MnMoF5 (C2/c) | r²SCAN+U | VB effective density of states at 300 K 1.8e+20 per cm³ | valence-band separation E_v1 − E_v2 within the VBM spin channel 0.14 eV | absolute energy difference between the majority- and minority-spin VBMs 0.29 eV
orthorhombic SrAg2GaGe (Imm2) | r2SCAN | magnitude of the Ga quadrupole coupling constant 13.0 MHz | Ga NQR frequency ν_NQR (highest line) 7.17 MHz | electric field gradient V_zz at Ge 3.55 ×10²¹ V/m² | quadrupole asymmetry parameter for germanium 0.86 | magnitude of the Ge quadrupole coupling constant 16.8 MHz | Ge NQR frequency ν_NQR (highest line) 2.62 MHz
triclinic CuNpO2(TeO3)2 (P-1) | r²SCAN+rVV10 | E_hull 45 meV atom⁻¹ | atomization energy per atom 4.74 eV/atom | crystallographic density D_x 6.39 g/cm3 | ΔH_f (incl. SOC) -1.677 eV/atom
tetragonal ErAgS2 (I4_1md) | HSE06 (remark: 4f levels left out) | calculated E_g^dir 3.16 eV
cubic Sr6Ag16N (Im-3m) | r2SCAN | N_4d(E_F) of Sr in states/(eV·Sr atom) 0.37 | N_4d(E_F) of Ag in states/(eV·Ag atom) 0.032 | N_2p(E_F) of N in states/(eV·N atom) 0.16
tetragonal La2Rh4InSn3 (P-4m2) | r2SCAN | DOS at the Fermi level 0.68 per eV per atom
orthorhombic neptunium trihydride (NpH3) (Cmc2_1) | r2SCAN | hole effective mass along c 23 m₀ | m_h* along b 26 m₀ | a-axis hole effective mass 49 m₀
monoclinic KLiCN2 (P2/c) | r2SCAN | n(K 3p) per atom summed over filled states 6.0 | DOS-weighted average of E − E_VBM over occupied K 3p states -13.44 eV | n(C 2p) per atom summed over filled states 2.0 | DOS-weighted average of E − E_VBM over occupied C 2p states -4.83 eV | n(N 2p) per atom summed over filled states 4.1 | DOS-weighted average of E − E_VBM over occupied N 2p states -2.95 eV
Rb2Rh3S4 (Fmmm) | r2SCAN | enthalpy of formation -0.83 eV/atom
Y2MgCu2 (C2/c) | r2SCAN | volume per atom 21.5 Å³ per atom; vs experiment: Y2MgCu2 (P4/mbm): volume 21.76 Å³/atom (diffraction)
monoclinic Ag2ZnMnO4 (P2/m) | GW (G₀W₀@r²SCAN) | calculated bandgap energy 1.60 eV
Mg2GaPN4 (Pmn21) | GW (G₀W₀@r²SCAN) | calculated bandgap energy 4.62 eV
monoclinic Ag2Co2US6 (C2/m) | r2SCAN | n(Ag 4d) per atom summed over filled states 9.8 | occupied Ag 4d band centre relative to E_F -4.24 eV | n(Co 3d) per atom summed over filled states 7.7 | occupied Co 3d band centre relative to E_F -2.18 eV | n(U 6d) per atom summed over filled states 2.6 | n(U 5f) per atom summed over filled states 2.9
monoclinic Ac2CuP2O (C2/m) | r2SCAN | n(P 3p) per atom summed over filled states 3.7 | DOS-weighted average of E − E_VBM over occupied P 3p states -2.84 eV | n(O 2p) per atom summed over filled states 4.6 | DOS-weighted average of E − E_VBM over occupied O 2p states -4.13 eV
monoclinic Er(HSO4)3 (P2_1/c) | r2SCAN (remark: 4f levels left out) | band gap pressure coefficient 91.8 meV/GPa | calculated derivative of the band gap with respect to ln V -2.37 eV | calculated slope of the minimum direct gap vs. ln(V/V_0) -2.33 eV | bulk modulus 25.8 GPa
triclinic C18H16Cl4N2O2 (P-1) | r²SCAN+rVV10 | magnitude of the N quadrupole coupling constant 4.04 MHz | N NQR frequency ν_NQR (highest line) 3.60 MHz